## Sr2HfTiO6 (strontium hafnium titanium oxide) in P4/mmm
PBEsol results
CBM effective mass: 0.63 m₀

## GaAlAsSb in R3m
PBE+D3 results
ΔEf: -0.28 eV atom⁻¹

## Pb2ZrNbO6 (lead zirconium niobium oxide) in R3m
r2SCAN results
mean density of states in a window of roughly ±0.2 eV centred on EF: 0.384 states/eV per atom
structural energy difference relative to the P4/mmm form: -12.48 meV atom⁻¹

## Föppl-structure lithium peroxide, -1.5% isotropic strain within the (0001) plane
PBEsol results
lattice parameter a: 3.079 angstrom
c-axis lattice parameter: 7.578 angstrom
density: 2.449 g/cm³
average nearest-neighbor distance: 1.776 angstrom
shortest center-to-vertex distance in the O coordination polyhedron: 1.531 angstrom
longest O–neighbour distance in the first coordination sphere: 1.531 angstrom
observed: unstrained LiO (P63/mmc): a = 3.142, c = 7.65 Å (experimental geometry quoted from Föppl), density = 2.31 g/cm³